WTi₂SnS₈ [No. 12], uniaxial strain ε = -2% along [001] by GFN1-xTB (tight binding) => V/N 18.4 Å³/atom
NaLaZr₂O₆ [No. 121] by MACE-MPA-0 (machine-learned potential) => V/N 14.0 Å³/atom
GeBi₂S₂Te₂ [No. 160] by rev-vdW-DF2 => V/N 27.5 Å³/atom
In₆AlP₄As₃ [No. 160], uniaxial strain ε = +0.5% along [0001] by PET-OMat-S (machine-learned potential) => V/N 27.0 Å³/atom
KLiBr₃ [No. 167] by GGA-PBE => V/N 29.0 Å³/atom
NbTi₃Si₈ [No. 25], uniaxial strain ε = -1% along [100] by PET-OMat-S (machine-learned potential) => V/N 14.5 Å³/atom
MnCo₃ [No. 123] by SevenNet-l3i5 (machine-learned potential) => V/N 10.2 Å³/atom
Ga₆Al₂NP₇ [No. 6], +0.8% biaxial strain parallel to (100) by GFN1-xTB (tight binding) => V/N 21.2 Å³/atom
WMoN₂ [No. 187], P6̄m2-type order, 62% pairs of dissimilar atoms by GGA-PBEsol => V/N 10.1 Å³/atom
Li2HgSiTe4 [I-42m] by MACE-MPA-0+D3(BJ) (machine-learned potential) => V/N 29.5 Å³/atom
Mo3VS8 [Imm2], +0.5% uniaxial strain along [001] by DFT-LDA => V/N 16.6 Å³/atom
Mo₂SeTe₃ [No. 156] by CHGNet 0.3.0+D3(BJ) (machine-learned potential) => V/N 23.2 Å³/atom
PtNi2GeSi2 [Pm] by GGA-PBEsol => V/N 12.9 Å³/atom
YScAlN3 [Imm2], +2.4% uniaxial strain along [001] by PET-OMat-S (machine-learned potential) => V/N 11.9 Å³/atom
VPtSe4 [C2/m] by PBE+D3(BJ) => V/N 20.0 Å³/atom
AgAu₂ [No. 71] by GGA-PBEsol => V/N 16.8 Å³/atom
Sb₂MnFeO₆ [No. 146] by GGA-PBEsol (remark: not the ground state) => V/N 11.9 Å³/atom
IrCoAl₂ [No. 123] by GGA-PBEsol => V/N 12.4 Å³/atom
SiGe [Cm], +2.4% biaxial strain in the (001) plane by GFN1-xTB (tight binding) => V/N 23.7 Å³/atom
PdAu [No. 166] by PET-OMAD-S (machine-learned potential) => V/N 15.7 Å³/atom
Ga₂AlPAs₂ [No. 156], +0.5% biaxial strain parallel to (0001) by GGA-PBE => V/N 22.9 Å³/atom
CoNi₃Si₄ [No. 146] by GGA-PBE => V/N 11.3 Å³/atom
SrSnHf₂O₆ [No. 123], P = 4 GPa by PET-OMAD-S (machine-learned potential) => V/N 13.4 Å³/atom
1T-NiTe2 [P-3m1] by PBE+D3(BJ) => V/N 21.7 Å³/atom [expt.: volume 22.94 Å³/atom (diffraction)]